DFT results

half-Heusler GePtTi
functional: DFT-PBEsol
longitudinal speed of sound in a polycrystal: 5.015 km/s
transverse speed of sound in a polycrystal: 2.526 km/s
elastic Debye temperature: 326.2 K

zinc selenide [P42/mnm]
functional: DFT-PBEsol
volume: 24 Å³ per atom
experiment: ZnSe (F-43m): volume = 22.55 Å³/atom (diffraction)

BiNb5 [Cmmm]
functional: hybrid DFT (HSE06)
computed band gap: 0.0 eV

Co3NiSi8 [Pm-3m], +1.5% biaxial strain in the (110) plane
functional: DFT-PBEsol
electron-phonon coupling constant λ: 0.300
electrons' mean free path at 300 K: 13.98 nm

AuCaSiZn2 [I4mm]
functional: PET-OMAD-S (machine-learned potential)
remark: without LO-TO splitting
highest zone-center phonon: 339 cm⁻¹

lithium hexafluorotantalate [C2/m]
functional: DFT-PBEsol
remark: doubtful
hole mass (harmonic mean over directions): 4.056 m_e

Ti2PdCu [P4/mmm], on the lattice of Sc2PdCu
functional: DFT-PBEsol
density of states within about 0.2 eV of the Fermi level: 1.404 states/eV per atom
mean Fermi velocity: 2.218 10⁵ m/s
spin polarisation near the Fermi level: 10.15 %
largest spin moment on one atom: 0.417 μB

1T-vanadium diselenide, uniaxial strain ∥ [0001]: -2%
functional: r²SCAN+D3(BJ)
mean transverse strain: 0.309 %